{"compound": "GeSi5", "space_group": "C2/m, monoclinic", "system": "-1.5% strain applied along the [010] axis", "method": "Tersoff (force field)", "volume per atom [Å³ per atom]": 20.3}
{"compound": "BiFeO3", "space_group": "R3m, rhombohedral", "method": "DFT (PBEsol)", "volume per atom [Å³ per atom]": 11.7, "measured": "BiFeO3 (R3c): volume = 12.46 Å³/atom (298 K, diffraction)"}
{"compound": "MnSn9O20", "space_group": "C2/m", "method": "PBE+U", "volume per atom [Å³ per atom]": 12.3}
{"compound": "HfNbSi2", "space_group": "R-3m, rhombohedral", "method": "PET-OMat-S (machine-learned potential)", "volume per atom [Å³ per atom]": 18.1}